First-principles data

According to HSE06, InY3S6 (space group Cmc2_1) (-1.5% uniaxial strain along [100]) has a volume of 23.3 Å³/atom.
According to PBEsol, HgMgS2 (space group R3m) has a volume of 24.0 Å³/atom.
At the PET-MAD-S 1.6 (machine-learned potential) level, vacancy-ordered double perovskite PtCs2I6 (+1.5% biaxial strain in the (111) plane) shows a volume of 43.4 Å³/atom. As measured, unstrained PtCs2I6 (Fm-3m) has a volume of 40.73 Å³/atom (diffraction).
At the Stillinger-Weber (force field) level, Zn2Hg2S3Se (space group R3m) shows a volume of 23.3 Å³/atom.
At the PBEsol level, IrSb (space group P6_3mc) shows a volume of 24.3 Å³/atom.
According to r2SCAN, CaF2 (space group Pnma) has a volume of 12.3 Å³/atom. Experimentally, CaF2 (Fm-3m) has a volume of 13.59 Å³/atom (298 K, diffraction).
At the PET-OMat-S (machine-learned potential) level, TaWIr3Co3 (space group Amm2) shows a volume of 13.6 Å³/atom.
At the SevenNet-0 (machine-learned potential) level, CdRuBa2N (space group P4/mmm) shows a volume of 28.6 Å³/atom.
According to PET-MAD-S 1.6 (machine-learned potential), SnHg2SiAs4 (space group I-42m) has a volume of 26.3 Å³/atom.
At the BEEF-vdW level, TiMo3Si2C6 (space group P3m1) shows a volume of 12.1 Å³/atom.
At the r2SCAN level, HfCo2NiO6 (space group R3) (+0.8% biaxial strain in the (0001) plane) shows a volume of 10.1 Å³/atom.
At the MACE-MPA-0 (machine-learned potential) level, TiVSi4 (space group F222) (-1.5% biaxial strain in the (001) plane) shows a volume of 12.9 Å³/atom.
According to vdW-DF2, CuCo3Zr8 (space group C222) (+1% biaxial strain in the (010) plane) has a volume of 19.8 Å³/atom.
According to HSE06, Sr2LuBiO6 (space group C2/m) (-1.6% biaxial strain in the (010) plane) has a volume of 14.3 Å³/atom.
According to PET-OMAD-S (machine-learned potential), Ga5In2PSb6 (space group R3m) has a volume of 28.9 Å³/atom.
According to PBEsol, trigonal K2GeF6 (+1.2% biaxial strain in the (0001) plane) has a volume of 14.4 Å³/atom. Experimentally, unstrained K2GeF6 (P-3m1) has a volume of 14.13 Å³/atom (diffraction).